Simulation summary

CsRbSc2O4 (P-6m2); N12 (remark: doubtful: it includes the strain energy of another functional's geometry); E_form -2.52 eV per atom
MgWO₄ (Cmcm, #63); sX-LDA; calculated electronic band gap 5.94 eV; vs lab value: MgWO4 (wolframite, monoclinic, P2/c): band gap = 4.06 eV
MoPtAl₂ (P4/mmm, #123), (001) biaxial strain, ε = -3%; r2SCAN-L; density of states N(E) averaged over approximately E_F ± 0.2 eV 0.747 states/eV per atom; average Fermi velocity 2.833 10⁵ m/s; energy difference ΔE with respect to the unstrained lattice 10.93 meV atom⁻¹; direction-averaged in-plane stress σ_ip (positive for tension) -4.496 GPa
Cu₂HgSiS₄ (I4̄2m, #121); LDA; calculated electronic band gap 0.52 eV